Calculated properties

* Al$_{2}$GaIn$_{2}$Sb$_{5}$ (space group R3m, #160): DFT-PBEsol Voigt–Reuss–Hill shear modulus 24.66 GPa, aggregate Young's modulus Y (VRH) 63.17 GPa, elastic stiffness constant C$_{11}$ 84.21 GPa, elastic stiffness constant C$_{12}$ 32.48 GPa, elastic stiffness constant C$_{13}$ 26.71 GPa, elastic stiffness constant C$_{33}$ 92.13 GPa
* H5NBr2 (space group Imm2), at 4 GPa: HSE06+D3 theoretical band-gap energy 6.07 eV
* ZrAuGa (space group P63mc): DFT-PBEsol cell volume per atom 18.1 Å³/atom
* AgNCO (space group P2$_{1}$/m, #11), -1.5% axial strain in the [100] direction: HSE06+D3 (remark: without LO-TO splitting) top zone-centre optical mode 2307 1/cm [experiment: unstrained AgNCO (P21/m): highest zone-centre phonon 2152 cm⁻¹ (powder, FT-IR absorption)]